Crystal  Symmetry  Case  Functional  Remark  Calculated E_gap [eV]  observed
ordered Rb₀.₅K₀.₅P₃  P4/nbm, no. 125  -  B3LYP  -  2.3  -
Al7P6Sb  Cm  +1.5% uniaxial strain along [010]  DSH  -  1.5  -
B11 TiCu  -  [110]–[001] shear strain: +0.75%  DFT-LDA  -  0.0  -
SnSiO₃  P2/c, no. 13  -  DFT-LDA  -  2.4  -
BaP₂O₄H₄  Ccce, no. 68  -1% [001] uniaxial strain  DFT-LDA  -  4.7  -
C₂₂H₂₄S₂  P1̄, no. 2  -  GW (G0W0 from r²SCAN)  -  4.6  -
HfVO₄  C2/m, no. 12  -  vdW-DF-cx  -  0.3  -
Sr2RhFeSi2  P-4m2  -  SCAN  -  0.0  -
ordered Mg₀.₅Zn₀.₂₅Hg₀.₂₅S₀.₂₅Se₀.₇₅  Pm, no. 6  at 2 GPa  optB88-vdW  -  1.1  -
TaSn₂PtS₈  P2/m, no. 10  -1% equibiaxial strain in (001)  SCAN+rVV10  -  0.0  -
OF₂  Pnma, no. 62  at 4 GPa  r²SCAN+D3(BJ)  doubtful  2.8  -
C₆H₅N₃OS  P2₁, no. 4  at 6 GPa  ωB97X  -  7.8  -
NiGa2S4  C2/m  -4.5% biaxial strain in the (001) plane  LDA (VWN)  -  0.0  unstrained NiGa2S4 (trigonal layered, P-3m1): optical gap 1.5 eV (single crystal, reflectance with Kramers-Kronig analysis)
Sr3Ta2HfO9  P-3m1  -  HSE06 hybrid DFT  -  0.0  -
Y₆NbSe₁₂  R3̄, no. 148  -3% equibiaxial strain in (0001)  HSE06 hybrid DFT  -  0.0  -
LaCuGe  P6̄m2, no. 187  +0.75% equibiaxial strain in (0001)  SCAN  -  0.0  -